Simulation summary

ordered Ga₀.₂₅Sc₀.₇₅N (space group P4̄3m) / DFT-PBE / formation energy: -1.25 eV/atom
Si₆Ta₂Ti (space group C222) / PW91 / density of states within about 0.2 eV of the Fermi level: 0.243 states/eV per atom
KBi2TaO6 (space group P4mm) / HSEsol / theoretical smallest direct gap: 2.799 eV
AlBNP (space group P3m1) / DFT (LDA) / density of states within about 0.2 eV of the Fermi level: 0.132 states/eV per atom
CN₃Ti₄ (space group Pmmm), (001) biaxial strain, ε = +1.5% / DFT-PBE / density of states within about 0.2 eV of the Fermi level: 0.390 states/eV per atom
BN (boron nitride) (space group F4̄3m), (001) biaxial strain, ε = +1% / GFN1-xTB (tight binding) / theoretical band gap: 9.40 eV [lab value: unstrained BN (cubic (zincblende), F-43m): band gap 6.0 eV (indirect)]
HgPb₅S₃Te₃ (space group P3m1) / DFT-PBEsol / formation energy: -0.20 eV/atom
ordered Hf₀.₅Zr₀.₅O₂ (space group Pc), (001) biaxial strain, ε = -1.5% / DFT-r2SCAN / hole mass (harmonic mean over directions): 2.021 m_e / energy relative to the unstrained cell: 8.053 meV/atom / mean in-plane stress, positive in tension: -7.531 GPa
L12 Pt3Zn (space group Pm-3m) / DFT-PBE / volume: 15.2 Å³/atom [lab value: volume 14.75 Å³/atom (diffraction)]
ordered SnSe₁.₂₅S₀.₇₅ (space group Cm) / MACE-MPA-0+D3(BJ) (machine-learned potential) / formation energy: -0.46 eV/atom
IrO₄Ru (space group P2₁/c), (001) biaxial strain, ε = -1.5% / DFT-PBEsol / theoretical band gap: 0.00 eV
ordered ZnS₀.₇₅Se₀.₂₅ (space group P3m1) / DFT-PBE / electron effective mass: 0.15 m_e